DFT results

tetragonal Hf₅CoZn₄(110) slab (space group P4/mmm), slab thickness = 9.1 Å; HSE06; calculated energy gap 0.0 eV
LiFeAl2O6 (space group C2/m), (010) surface, 16.8 Å film; HSE06 (remark: not the ground state); calculated energy gap 2.7 eV
orthorhombic FeCo₅Al₆(010) slab (space group Cmmm), slab thickness = 18.0 Å; HISS; calculated energy gap 0.0 eV
tetragonal FePd₂Ni₅ (space group I4/mmm); HSE12s; calculated energy gap 0.0 eV
cubic Sc₆Si₂C(111) slab (space group Fm-3m), slab thickness = 15.0 Å; HSE12s; calculated energy gap 0.0 eV
HgMg2CdTe4 (space group Cm); HSE06; calculated energy gap 1.4 eV
PtPdTe3Se (space group P3m1), sheet, 2 layers; HSE06+D3(BJ); calculated energy gap 0.0 eV
tetragonal Sr₂Cu₂ZnO₂S₂(100) slab (space group I4/mmm), slab thickness = 4.0 Å; HSE06; calculated energy gap 1.1 eV [measured: bulk Sr2Cu2ZnO2S2 (I4/mmm): band gap 2.7 eV]